Simulation summary

trigonal Pb2Si3C5 (No. 156) | PBE | V/N: 13.6 Å3/atom
rutile GeO2 (No. 136) | rigid-ion Morse (force field) | V/N: 9.4 Å3/atom [measured: volume = 9.20 Å³/atom (diffraction)]
HfTi5Si6 (Pmmm), at 20 GPa | PET-MAD-S 1.6 (machine-learned potential) | V/N: 13.1 Å3/atom
hexagonal Ta2NbN3 (No. 174) | MACE-MPA-0 (machine-learned potential) | G_H: 99.38 GPa | VRH-averaged elastic modulus E: 273.1 GPa | elastic tensor component C11: 485.7 GPa | elastic tensor component C12: 319.4 GPa | elastic tensor component C13: 266.4 GPa | elastic tensor component C33: 581.6 GPa
La2NiO4 (I4/mmm) | PBE | net magnetization: 0.09 μB/atom
rhombohedral Hf2CSi (No. 166), -1% biaxial strain in the (0001) plane | PBE | V/N: 15.5 Å3/atom
Ba2AgInO4 (P4/mmm) | SevenNet-0 (machine-learned potential) | V/N: 19.5 Å3/atom
orthorhombic CaPbSn2O6 (No. 38) | PBE | V/N: 13.7 Å3/atom
tetragonal Ge2AlTaO6 (No. 123) | PBE | density ρ: 6.332 g/cm3 | avg. NN distance r_NN: 2.033 angstrom | length of lattice vector a: 3.899 angstrom | c-axis length: 7.749 angstrom | mean distance between the germanium site and the 17 closest atoms: 2.877 angstrom
monoclinic SnSi3 (No. 10) | PBEsol | V/N: 23.1 Å3/atom
InGaTe2, sheet | r2SCAN (remark: doubtful) | EA: 3.86 eV
tetragonal MgSn3Cd2O6 (No. 99), at 3 GPa | HSE06@PBE | theoretical band gap: 0.65 eV